{"compound": "spinel ZnNi2O4", "method": "HSE", "computed bandgap [eV]": 0.00}
{"compound": "tin monoxide", "system": "isolated sheet", "method": "HSE", "computed bandgap [eV]": 3.24}
{"compound": "Sc2AlIn3N6", "space_group": "C2/m", "system": "+3.38% shear strain between [100] and [010]", "method": "GW (G0W0 from PBEsol)", "computed bandgap [eV]": 2.64}
{"compound": "LuAgNF", "space_group": "R3m", "method": "PBE+D3(BJ)", "computed bandgap [eV]": 0.58}
{"compound": "mercury(II) oxide", "space_group": "R3m", "method": "HSE", "computed bandgap [eV]": 0.00, "experiment": "HgO (montroydite, Pnma): band gap = 1.9 eV"}
{"compound": "ScGaAl2N4", "space_group": "Pm", "system": "+0.8% biaxial strain in the (001) plane", "method": "mBJ", "computed bandgap [eV]": 4.17}
{"compound": "Pb2SSe", "space_group": "P4/nmm", "method": "r²SCAN+rVV10", "computed bandgap [eV]": 0.53, "experiment": "PbS0.5Se0.5 (alloy, Fm-3m): band gap = 0.33 eV (300 K)"}
{"compound": "InAlO3", "space_group": "R3c", "system": "-2% biaxial strain in the (0001) plane", "method": "HSE06@PBE", "computed bandgap [eV]": 4.22}
{"compound": "niobium dioxide", "space_group": "P6_3/mmc", "method": "PBE+D3(BJ)", "computed bandgap [eV]": 0.00, "experiment": "NbO2 (I41/a): band gap = 0.88 eV"}
{"compound": "TlGaSeTe", "space_group": "C2", "system": "+1.12% shear strain between [100] and [010]", "method": "GLLB-SC", "remark": "doubtful: the k-points may have missed a band edge, or a crossing of bands", "computed bandgap [eV]": 0.46}
{"compound": "indium monosulfide", "space_group": "C2/m", "system": "+3% biaxial strain in the (010) plane", "method": "GW (G0W0 from PBE)", "computed bandgap [eV]": 1.13, "experiment": "unstrained InS (orthorhombic, Pnnm): band gap = 1.9 eV"}
{"compound": "tetrairon nitride", "space_group": "Pm-3m", "system": "-0.5% uniaxial strain along [001]", "method": "GGA-PBE", "computed bandgap [eV]": 0.00}
{"compound": "nantokite (copper(I) chloride)", "system": "+0.75% biaxial strain in the (110) plane", "method": "HSE", "computed bandgap [eV]": 2.32, "experiment": "unstrained CuCl (F-43m): band gap = 3.3 eV (approximate)"}
{"compound": "RuO2", "space_group": "P42/mnm", "system": "+2.4% biaxial strain in the (001) plane, other dimensions held", "method": "r²SCAN+rVV10", "computed bandgap [eV]": 0.00, "experiment": "unstrained RuO2 (P42/mnm): band gap = 0 eV (a metal, no gap)"}
{"compound": "EuPb3", "space_group": "P4/mmm", "system": "+1.8% shear strain between [110] and [001]", "method": "GGA-PBEsol", "computed bandgap [eV]": 0.00}
{"compound": "LiBiSe2", "space_group": "P4mm", "method": "HSE06@PBE", "computed bandgap [eV]": 0.53}
{"compound": "MnFe2PtPd8", "space_group": "Pmm2", "system": "on the lattice of MnFe2PtNi8", "method": "r²SCAN", "computed bandgap [eV]": 0.00}
{"compound": "GeSi2N4", "space_group": "Pm", "system": "+1.5% biaxial strain in the (100) plane, other dimensions held", "method": "GGA-PBE", "computed bandgap [eV]": 3.15}
{"compound": "fluorite-type magnesium fluoride", "system": "-2% uniaxial strain along [110]", "method": "GW (G0W0 from PBE)", "computed bandgap [eV]": 10.08, "experiment": "unstrained MgF2 (P42/mnm): band gap = 12.4 eV (reflectance)"}
{"compound": "zinc-blende AlAs", "space_group": "F-43m", "method": "HSE06@PBE", "computed bandgap [eV]": 2.09, "experiment": "band gap = 2.16 eV (298 K)"}
{"compound": "Cd3SSe2", "space_group": "P3m1", "method": "GW (G0W0 from LDA)", "computed bandgap [eV]": 1.00}
{"compound": "Sr3Si2Sb4", "space_group": "C2/c", "method": "LAK", "computed bandgap [eV]": 0.91}
{"compound": "Sn4C3Ge", "space_group": "P3m1", "system": "at 8 GPa", "method": "SCAN", "computed bandgap [eV]": 0.00}
{"compound": "Al3InP4", "space_group": "P-43m", "system": "+1% biaxial strain in the (001) plane", "method": "GGA-PBEsol", "computed bandgap [eV]": 1.54}
{"compound": "KCuH2O2", "space_group": "C2", "system": "at 10 GPa", "method": "GGA-PBEsol", "computed bandgap [eV]": 2.44}
{"compound": "Na2H3CO4F", "space_group": "P2_1/m", "system": "+1% biaxial strain in the (010) plane", "method": "HSE06@PBE", "computed bandgap [eV]": 7.10}
{"compound": "Pb2ZrSnO6", "space_group": "P4/mmm", "method": "mBJ", "computed bandgap [eV]": 3.22}
{"compound": "PbSi4Ge5", "space_group": "I-4m2", "method": "revTPSS", "computed bandgap [eV]": 0.00}
{"compound": "CrGaBr6", "system": "isolated sheet", "method": "HSE", "computed bandgap [eV]": 3.37}
{"compound": "BaAl2ZrO6", "space_group": "I-42m", "method": "HSE06@PBE", "computed bandgap [eV]": 4.75}
{"compound": "Sn2S3Se", "space_group": "P3m1", "method": "PBEsol+D3", "computed bandgap [eV]": 0.53}
{"compound": "SnTi2HfO6", "space_group": "P4/mmm", "system": "at 6 GPa", "method": "GGA-PBE", "computed bandgap [eV]": 0.00}